Computed values

According to r2SCAN meta-GGA, Ag-site Au (Au$_\text{Ag}$) (site 4 of 5) in Al$_{4}$CuAg$_{5}$ (Pm, monoclinic) (substituted fraction x = 1/20) has a lattice parameter a of 2.868 Å, a cell parameter along the b axis of 4.518 Å, a unit-cell edge length c of 12.30 Å, an average distance from the dopant site to its 12 nearest neighbors of 2.850 Å and a relative variation of the volume per atom of -0.070 %. According to r2SCAN meta-GGA, La-site Hf (Hf$_\text{La}$) in TaLaBa$_{2}$O$_{6}$ (C2/m, monoclinic) (substituted fraction x = 1/4) has a lattice parameter a of 10.47 Å, a cell parameter along the b axis of 6.043 Å, a unit-cell edge length c of 6.082 Å, an average distance from the dopant site to its 6 nearest neighbors of 2.142 Å and a relative variation of the volume per atom of -2.672 %. According to DFT (PBEsol), Ti-site Te (Te$_\text{Ti}$) in orthorhombic TiBaO$_{3}$ (substituted fraction x = 1/6) has a lattice parameter a of 3.994 Å, a cell parameter along the b axis of 5.752 Å, a unit-cell edge length c of 5.793 Å, an average distance from the dopant site to its 6 nearest neighbors of 2.154 Å and a relative variation of the volume per atom of 4.925 %. According to r2SCAN+D3(BJ), V substituting for Sn (site 1 of 4) in Sn4S3SeTe4 (P3m1) (1 in 12) has a lattice parameter a of 3.897 Å, a unit-cell edge length c of 25.18 Å, an average distance from the dopant site to its 6 nearest neighbors of 2.548 Å and a relative variation of the volume per atom of -1.006 %. According to DFT (PBEsol), TlFe$_{2}$S$_{2}$ (I4/mmm, tetragonal) has a lattice parameter a of 3.632 Å, a unit-cell edge length c of 12.72 Å, a ρ of 7.529 g/cm^3, a mean nearest-neighbour (NN) spacing of 2.375 Å and a minimum distance between any two atoms of 2.151 Å. When it is measured, a = 3.755, c = 13.35 Å (X-ray diffraction). At the r2SCAN meta-GGA level, Al$_{5}$RuSc (P4/mmm, tetragonal) shows a lattice parameter a of 4.203 Å and a unit-cell edge length c of 6.712 Å. At the r2SCAN meta-GGA level, B-site O (O$_\text{B}$) in AlB$_{2}$ (P6/mmm, hexagonal) (with 6.25% oxygen) shows a lattice parameter a of 3.017 Å, a unit-cell edge length c of 3.366 Å, an average distance from the dopant site to its 3 nearest neighbors of 1.741 Å and a relative variation of the volume per atom of 4.983 %. At the r2SCAN meta-GGA level, a sheet of CaMnCl4 shows a lattice parameter a of 3.882 Å, a cell parameter along the b axis of 6.736 Å and a z$_{max}$ − z$_{min}$ of the atomic positions of 2.835 Å. According to r2SCAN meta-GGA, InAl5N5P (Cm) has a lattice parameter a of 12.10 Å, a cell parameter along the b axis of 3.272 Å and a unit-cell edge length c of 7.893 Å. According to r2SCAN meta-GGA, SnCuScS$_{3}$ (Cmc2$_{1}$, orthorhombic) has a lattice parameter a of 3.803 Å, a cell parameter along the b axis of 13.06 Å and a unit-cell edge length c of 9.856 Å. At the r2SCAN meta-GGA level, Pt-site Re (Re$_\text{Pt}$) in L12 AgPt$_{3}$ (Pm$\bar{3}$m, cubic) (substituted fraction x = 1/24) shows a lattice parameter a of 3.967 Å, an average distance from the dopant site to its 12 nearest neighbors of 2.764 Å and a relative variation of the volume per atom of -0.124 %. According to r2SCAN meta-GGA, Mo-site W (W$_\text{Mo}$) in PdMoHf$_{2}$ (P4/mmm, tetragonal) (substituted fraction x = 1/8) has a lattice parameter a of 3.323 Å, a unit-cell edge length c of 6.546 Å, an average distance from the dopant site to its 8 nearest neighbors of 2.836 Å and a relative variation of the volume per atom of 0.073 %.